Calculated properties

BeCdSSe (Pmm2, orthorhombic)
functional: SevenNet-l3i5 (machine-learned potential)
volume per atom: 21.4 Å³ per atom

B₄NbZr (P6/mmm, hexagonal)
functional: DFT (LDA)
volume per atom: 9.3 Å³ per atom

Zr2CSn MAX phase (P63/mmc)
functional: revPBE
volume per atom: 18.4 Å³ per atom

InGaSc2N4 (P-42m)
functional: SevenNet-l3i5+D3(BJ) (machine-learned potential)
volume per atom: 13.8 Å³ per atom

CaFeNd₂O₆ (R-3, rhombohedral)
functional: DFT (PBEsol)
volume per atom: 12.4 Å³ per atom

NbO₆Zr₂ (P-3m1, trigonal), (0001) plane strained biaxially by +1.2%
functional: PET-OMat-S (machine-learned potential)
volume per atom: 11.1 Å³ per atom

Ba₂O₆SnTi (P4mm, tetragonal), (001) plane strained biaxially by -1%
functional: PET-OMAD-S (machine-learned potential)
volume per atom: 13.3 Å³ per atom

AlAs₃In₂ (Pm, monoclinic)
functional: DFT (r2SCAN)
volume per atom: 26.4 Å³ per atom

Cu3PSe4 (Pmn21), -1% biaxial strain in the (100) plane
functional: DFT (r2SCAN)
volume per atom: 20.2 Å³ per atom
lab value: unstrained Cu3PSe4 (Pmn21): volume 20.39 Å³/atom (diffraction)

R-phase BiFeO₃
functional: DFT (PBEsol)
volume per atom: 12.1 Å³ per atom
lab value: volume 12.47 Å³/atom (295 K, diffraction)

Ge₇Si₆Sn (C2, monoclinic), (100) plane strained biaxially by -0.5%
functional: GFN1-xTB (tight binding)
volume per atom: 23.5 Å³ per atom

CdTe₂Zn (P3m1, trigonal), +1.6% [1-100] uniaxial strain
functional: bond-order (force field)
volume per atom: 30.8 Å³ per atom

YSi2VO8 (I-4m2)
functional: DFT (LDA)
volume per atom: 10.3 Å³ per atom

N₄Ti₃Zr (Cmmm, orthorhombic), (001) plane strained biaxially by +0.8%
functional: DFT (PBE)
volume per atom: 10.4 Å³ per atom

GeSi (R3m, rhombohedral), (0001) plane strained biaxially by -0.5%
functional: Tersoff (force field)
volume per atom: 21.1 Å³ per atom

SeTe₃W₂ (P-3m1, trigonal)
functional: PBE+D3(BJ)
volume per atom: 23.1 Å³ per atom

ZrTiSe4 (P-4m2)
functional: DFT (PBE)
volume per atom: 23.0 Å³ per atom
lab value: ZrTiSe4 (P2/m): volume 23.13 Å³/atom (diffraction)

GeO₄Si (P-6m2, hexagonal)
functional: SevenNet-l3i5+D3(BJ) (machine-learned potential)
volume per atom: 19.0 Å³ per atom

AsIn₂N (P-4m2, tetragonal)
functional: PET-OMAD-S (machine-learned potential)
volume per atom: 21.2 Å³ per atom

KGeI3 (R3m)
functional: DFT (r2SCAN)
volume per atom: 43.9 Å³ per atom

Li2Mn3VO8 (C2/m)
functional: vdW-DF
volume per atom: 10.6 Å³ per atom

BaClSb (Cc, monoclinic), +1.5% [010] uniaxial strain
functional: SevenNet-0+D3(BJ) (machine-learned potential)
remark: doubtful: it relaxed to a cell whose proportions differ from the given one's by over 8%
volume per atom: 36.9 Å³ per atom

Cs₆SnTe₆Zn (Cm, monoclinic)
functional: DFT (PBE)
volume per atom: 50.5 Å³ per atom

C₄SiSn₃ (P-43m, cubic), (001) plane strained biaxially by -0.5%
functional: PET-OMat-S (machine-learned potential)
volume per atom: 14.6 Å³ per atom